Computed values

[PBE] LiZr2NiIn in Cmmm, +0.5% biaxial strain in the (001) plane: a = 10.18 angstrom, b-axis lattice constant = 10.48 angstrom, cell length c = 3.486 angstrom, D_calc = 6.482 g/cm3, average nearest-neighbor distance ⟨d_NN⟩ = 2.641 angstrom, minimum distance from Zr to its nearest neighbors = 2.549 angstrom
[PBE] Mn3Fe3GaSi (manganese iron gallium silicide) in R3m, under uniaxial strain of +1% in the [0001] direction (remark: doubtful): a = 4.018 angstrom, cell length c = 20.07 angstrom, D_calc = 7.636 g/cm3, average nearest-neighbor distance ⟨d_NN⟩ = 2.425 angstrom, minimum distance from Fe to its nearest neighbors = 2.389 angstrom, d_max from Fe to its first coordination shell = 2.887 angstrom
[PBEsol] CaCrCl5 in C2/c, spins ferromagnetic: a = 10.58 angstrom, b-axis lattice constant = 7.595 angstrom, cell length c = 9.043 angstrom, D_calc = 2.675 g/cm3, average nearest-neighbor distance ⟨d_NN⟩ = 2.367 angstrom, cell angle beta (conventional cell) = 113.0 deg
[PBEsol] In5AlP5As in P3m1, under uniaxial strain of +1.6% in the [1-100] direction: a = 4.175 angstrom, cell length c = 20.19 angstrom, D_calc = 4.577 g/cm3, average nearest-neighbor distance ⟨d_NN⟩ = 2.509 angstrom, minimum distance from In to its nearest neighbors = 2.539 angstrom, d_max from In to its first coordination shell = 2.622 angstrom
[PBE] In2GaAlSb4 in Fmm2, +0.75% biaxial strain in the (001) plane: a = 9.171 angstrom, b-axis lattice constant = 18.34 angstrom, cell length c = 12.73 angstrom, D_calc = 5.049 g/cm3, average nearest-neighbor distance ⟨d_NN⟩ = 2.747 angstrom, minimum distance from Al to its nearest neighbors = 2.708 angstrom
[r2SCAN] Sc2GaAlO6 in P-6m2, -2.25% uniaxial strain along [1-100]: a = 3.207 angstrom, cell length c = 11.71 angstrom, D_calc = 4.432 g/cm3, average nearest-neighbor distance ⟨d_NN⟩ = 1.931 angstrom, minimum distance from O to its nearest neighbors = 1.857 angstrom, d_max from O to its first coordination shell = 2.134 angstrom
[PBE] O3-NaScO2: a = 3.185 angstrom, cell length c = 16.43 angstrom, D_calc = 3.449 g/cm3, average nearest-neighbor distance ⟨d_NN⟩ = 2.226 angstrom, minimum distance from O to its nearest neighbors = 2.149 angstrom, d_max from O to its first coordination shell = 2.149 angstrom; vs lab value: a = 3.166, c = 16.27 Å (diffraction)
[r2SCAN] Ti2PtPdSi2 (titanium platinum palladium silicide) in Pmn2_1, biaxially strained by +3% in the (100) plane: a = 3.676 angstrom, b-axis lattice constant = 6.534 angstrom, cell length c = 7.587 angstrom, D_calc = 8.263 g/cm3, average nearest-neighbor distance ⟨d_NN⟩ = 2.506 angstrom, minimum distance from Si to its nearest neighbors = 2.430 angstrom